VPt [P4/mmm]
functional: GGA-PBEsol
volume: 14 A^3/atom
expt.: volume = 14.08 Å³/atom (diffraction)

GaIn3Pd2 [No. 224]
functional: GGA-PBEsol
volume: 20 A^3/atom

L12 Pt3Fe [No. 221]
functional: LDA
remark: not the ground state
volume: 14 A^3/atom
expt.: volume = 14.42 Å³/atom (diffraction)

Co8RhPt [No. 11], superlattice period 2 + 2
functional: MACE-MPA-0 (machine-learned potential)
volume: 12 A^3/atom

PtCsFrH2 [No. 123], superlattice period 2 + 2
functional: PET-MAD-S 1.6+D3(BJ) (machine-learned potential)
volume: 26 A^3/atom

PtCuSc3 [No. 13], superlattice period 2 + 2
functional: GGA-PBEsol
volume: 20 A^3/atom

GaRhMo6 [No. 200]
functional: PET-OMat-S (machine-learned potential)
volume: 15 A^3/atom

RuAlMo4N2 [No. 187], superlattice period 1 + 1
functional: PET-MAD-S 1.6 (machine-learned potential)
volume: 12 A^3/atom

PdNiTl2Cs2Se4 [No. 31], superlattice period 2 + 2
functional: r2SCAN+rVV10
volume: 29 A^3/atom

V2GaInO8 [No. 3], superlattice period 1 + 1
functional: GGA-PBEsol
volume: 10 A^3/atom

Sc2SeSF2 [P4mm], 1 + 1 superlattice
functional: HSE
volume: 14 A^3/atom

RuPS [No. 14]
functional: SevenNet-l3i5 (machine-learned potential)
volume: 15 A^3/atom

ZrS2 [No. 166]
functional: LDA
volume: 21 A^3/atom

Co4Rh [I4/m]
functional: r²SCAN
volume: 12 A^3/atom

KCs5SbAs [No. 187], superlattice period 1 + 1
functional: PET-OMat-S (machine-learned potential)
volume: 53 A^3/atom

Ni3PtMn2 [No. 123]
functional: PET-OMat-S (machine-learned potential)
volume: 12 A^3/atom